First-principles data

1. Ti3Co3GeSi2 (P-62m), -1% uniaxial strain along [1-100]: DFT-PBE volume 13.2 Å³/atom
2. HfMoSi (P3m1): DFT-PBEsol resistivity times mean free path, ρλ (in the basal plane) 11.01 10⁻¹⁶ Ω m², resistivity times mean free path, ρλ (along c) 25.86 10⁻¹⁶ Ω m²
3. AsCr2 (P4/nmm), biaxially strained by +1% in the (001) plane: DFT-r2SCAN (remark: doubtful) density of states within about 0.4 eV of the Fermi level 0.843 states/eV per atom, largest spin moment on one atom 2.458 μB; vs observed: unstrained AsCr2 (P4/nmm): ordered moment 0.4 μB (for Cr, neutron diffraction)
4. CrMoSi2 (P21), biaxially strained by -1.6% in the (100) plane: DFT-r2SCAN density of states within about 0.2 eV of the Fermi level 0.792 states/eV per atom, energy relative to the unstrained cell 9.828 meV/atom, mean in-plane stress, positive in tension -7.564 GPa